Calculated properties

crystal	symmetry	system	method	remark	result	observed
SnTeS4	P-1	biaxially strained by -1% in the (100) plane	GW (G0W0 from r2SCAN)	-	calculated smallest direct gap 1.469 eV	-
Pb2Sn2MgS5	R3m	under 6 GPa	LDA	-	density of states within about 0.2 eV of the Fermi level 0.038 states/eV per atom	-
MoAl5	R-3c	-	r2SCAN	-	density 4.215 g/cm³; mean distance to the nearest neighbour 2.711 Å; lattice constant a 4.904 Å; lattice constant c 26.20 Å; shortest distance from Mo to another atom 2.712 Å	a = 4.951, c = 26.23 Å (diffraction); MoAl5 (phase not stated): density 3.981 g/cm³ (X-ray)
SrLaO4	C2/m	C2/m order with 64% unlike pairs	HSE06	-	calculated band gap 0.00 eV	-
La2RhNiB2N2	P-4m2	-	r2SCAN	-	lattice constant a 3.774 Å; lattice constant c 7.567 Å; density 7.536 g/cm³; mean distance to the nearest neighbour 1.910 Å	-
chalcopyrite copper indium ditelluride	-	-	CHGNet 0.3.0 (machine-learned potential)	-	volume 31.2 Å³ per atom	volume 29.33 Å³/atom (diffraction)
PbBi2O4	C2/m	-	MACE-MPA-0 (machine-learned potential)	-	bulk modulus 42 GPa	-
TaNb6	I4/mmm	-	MACE-MPA-0 (machine-learned potential)	-	lowest optical phonon at the zone centre (negative if imaginary) 24.28 cm⁻¹	-
C14H12Cl6Si2	P-1	under 1 GPa	rVV10	doubtful: the cell isn't fully relaxed	electron effective mass 1.96 electron masses	-
Ag3Cu3Sn2	R3m	-	PET-OMat-S (machine-learned potential)	-	volume 17.1 Å³ per atom	-
orthorhombic antimony(III) selenide	Pnma	-	mBEEF	-	onset of strong absorption (10 per μm) 1.471 eV; reflectance at 589 nm 49.60 %; refractive index at 589 nm 5.116; extinction coefficient at 589 nm 1.788; refractive index at 193 nm 1.028; extinction coefficient at 193 nm 1.669	refractive index 4.05 (at 1550 nm, crystalline state, ellipsometry)
Bi2InO4F	C2/m	biaxially strained by +0.8% in the (001) plane	PBEsol+D3(BJ)	-	volume 13.9 Å³ per atom	-
SrS3	P-421m	-	r2SCAN	-	calculated smallest direct gap 1.901 eV	-
Ru3Ir4	I4/mmm	at the lattice parameters of Ni3Ir4	OFR2	-	density of states within about 0.2 eV of the Fermi level 0.882 states/eV per atom	-
Fe4TiSi3	P4/mmm	biaxially strained by +1% in the (001) plane	v2-sregTM	doubtful: the gap is so narrow that the bands may be crossed or inverted	calculated smallest direct gap 0.045 eV	-
K3MnCl5	I4/mcm	-	PBEsol	-	volume 27.5 Å³ per atom	-